First-principles data

GGA-PBE gives FH4N (P63mc, hexagonal) a lowest Γ-point phonon frequency excluding acoustic modes (imaginary reported as negative) of 61.74 1/cm, an average electronic part of the relative permittivity of 1.779, a mean long-wavelength refractive index of 1.334 and an optical birefringence (extraordinary minus ordinary) of 0.001. When FH4N (P63mc) is measured, the refractive index is 1.315 (solid, at 589 nm). GGA-PBEsol predicts that CaCdSb2Zn (P3m1, trigonal) has a volume per atom of 26.3 Å³ per atom. MACE-MPA-0 (machine-learned potential) predicts that Cd2MgSe4Zn (Pm, monoclinic) has a VRH shear modulus G of 16.38 GPa and an E_Hill of 43.74 GPa. GGA-PBE predicts that BaS (P63/mmc) (started as wurtzite) has a volume per atom of 40.3 Å³ per atom. Experiment gives BaS (Fm-3m) a volume of 32.58 Å³/atom (diffraction). MACE-MPA-0 (machine-learned potential) predicts that O6Pb2TaTi (Fm-3m, cubic) has a lowest Γ-point phonon frequency excluding acoustic modes (imaginary reported as negative) of -79.25 1/cm. r2SCAN meta-GGA predicts that tetragonal NaNbO3 (P4/mbm, tetragonal) has a volume per atom of 11.9 Å³ per atom. As measured, NaNbO3 (Pbcm) has a volume of 11.92 Å³/atom (diffraction). GGA-PBE predicts that CdN2V (R-3m, rhombohedral) has a N(E) within ~0.2 eV of EF of 0.443 states/eV per atom, a Fermi velocity averaged over the Fermi surface of 1.990 10⁵ m/s, a spin polarization near the Fermi level of 77.38 % and a largest single-site spin moment (m_max) of 0.937 Bohr magnetons. r2SCAN meta-GGA predicts that Al3As2Sb (P3m1, trigonal) (+1% biaxial strain in the (0001) plane) has a lowest Γ-point phonon frequency excluding acoustic modes (imaginary reported as negative) of 40.13 1/cm. GGA-PBEsol gives Sr3ZrHf2O9 (P4/mmm) (+3% biaxial strain in the (001) plane) a volume per atom of 14.6 Å³ per atom. GGA-PBE predicts that Mn2O4Zn (Imma, orthorhombic) (-0.5% biaxial strain in the (001) plane) has a magnetic moment per atom of 0.29 μB/atom. GGA-PBE predicts that C14 Mg2Sr has a N(E) within ~0.4 eV of EF of 0.740 states/eV per atom. GGA-PBEsol predicts that ClHLi2 (R-3m, rhombohedral) (+2% uniaxial strain along [1-100]) has a strain energy Es of 0.708 meV/atom and an applied uniaxial stress (σ > 0 for tension) of 0.855 GPa. PET-OMat-S (machine-learned potential) gives O13Pb4Sb2Zr2 (Imm2, orthorhombic) (-1.2% uniaxial strain along [100]) a strain energy Es of 1.181 meV/atom and an applied uniaxial stress (σ > 0 for tension) of -2.131 GPa. r2SCAN meta-GGA gives Ca3F2O5V2 (I4/mmm, tetragonal) a calculated gap between occupied and unoccupied bands at the sampled k-points (may overestimate the band gap, reported as 0 below 0.1 eV) of 0.00 eV. PET-MAD-S 1.6 (machine-learned potential) predicts that CdGeNa2 (F-43m, cubic) (remark: without LO-TO splitting) has a maximum zone-center phonon frequency (no LO-TO splitting) of 194 1/cm. SevenNet-0 (machine-learned potential) gives AlAs3In5N3 (Cm, monoclinic) a volume per atom of 20.7 Å³ per atom.